With the RPA on formation and cohesion (on r²SCAN's orbitals), we obtain for AuNbS2 in P-6m2 a formation energy from exact exchange plus RPA correlation (EXX+RPA) of -0.89 eV/atom and a cohesive energy in the random-phase approximation of 4.82 eV/atom. Calculations on sulvanite-type Cu3VTe4 in P-43m with the RPA on formation and cohesion (on r²SCAN's orbitals) yield a formation energy from exact exchange plus RPA correlation (EXX+RPA) of -0.306 eV/atom. Calculations on ZnGa2GeN4 in I-42m with the RPA on formation and cohesion (on r²SCAN's orbitals) yield a formation energy from exact exchange plus RPA correlation (EXX+RPA) of -0.47 eV/atom and a cohesive energy in the random-phase approximation of 4.16 eV/atom. With the RPA on formation and cohesion (on r²SCAN's orbitals), we obtain for CrTiTe4 in C2/m (remark: from hcp Ti) a formation energy from exact exchange plus RPA correlation (EXX+RPA) of -0.53 eV/atom. With the RPA on formation and cohesion (on r²SCAN's orbitals), we obtain for Co3Ga2 in P4/mmm (remark: from ferromagnetic hcp Co) a formation energy from exact exchange plus RPA correlation (EXX+RPA) of -0.17 eV/atom. With the RPA on formation and cohesion (on r²SCAN's orbitals), we obtain for B3 BeTe a formation energy from exact exchange plus RPA correlation (EXX+RPA) of -0.567 eV/atom and a cohesive energy in the random-phase approximation of 3.27 eV/atom. Experimentally, it has a cohesive energy of 661 kJ/mol (heats of formation). With the RPA on formation and cohesion (on r²SCAN's orbitals), we obtain for Hf3ZrN in Cm (remark: from hcp Zr) a formation energy from exact exchange plus RPA correlation (EXX+RPA) of -0.738 eV/atom. Calculations on Mg2Pt3O8 in P63mc with the RPA on formation and cohesion (on r²SCAN's orbitals) yield a formation energy from exact exchange plus RPA correlation (EXX+RPA) of -1.309 eV/atom and a cohesive energy in the random-phase approximation of 4.32 eV/atom. With the RPA on formation and cohesion (on r²SCAN's orbitals), we obtain for L10 TiGa (remark: from hcp Ti) a formation energy from exact exchange plus RPA correlation (EXX+RPA) of -0.50 eV/atom. Calculations on NaLaTa2O7 in I-4m2 with the RPA on formation and cohesion (on r²SCAN's orbitals) yield a formation energy from exact exchange plus RPA correlation (EXX+RPA) of -3.13 eV/atom. With the RPA on formation and cohesion (on r²SCAN's orbitals), we obtain for Ti2InN in P63/mmc (remark: from hcp Ti and fcc In) a formation energy from exact exchange plus RPA correlation (EXX+RPA) of -1.093 eV/atom. Calculations on LiMgVO4 in Cmcm with the RPA on formation and cohesion (on r²SCAN's orbitals) yield a formation energy from exact exchange plus RPA correlation (EXX+RPA) of -2.65 eV/atom. With the RPA on formation and cohesion (on r²SCAN's orbitals), we obtain for K3Sb in P63/mmc a formation energy from exact exchange plus RPA correlation (EXX+RPA) of -0.518 eV/atom. Experiment gives it a formation enthalpy of -188 kJ/mol (hexagonal DO18, 298 K). With the RPA on formation and cohesion (on r²SCAN's orbitals), we obtain for ScAlTe3 in Ama2 a formation energy from exact exchange plus RPA correlation (EXX+RPA) of -1.00 eV/atom and a cohesive energy in the random-phase approximation of 3.76 eV/atom. Calculations on orthorhombic LaYO3 with the RPA on formation and cohesion (on r²SCAN's orbitals) yield a formation energy from exact exchange plus RPA correlation (EXX+RPA) of -3.75 eV/atom. With the RPA on formation and cohesion (on r²SCAN's orbitals), we obtain for Nb5Ga3 in I4/mcm a formation energy from exact exchange plus RPA correlation (EXX+RPA) of -0.41 eV/atom and a cohesive energy in the random-phase approximation of 5.78 eV/atom. In the lab, it shows a formation enthalpy of -212 kJ/mol (give or take 0.018, by direct synthesis calorimetry).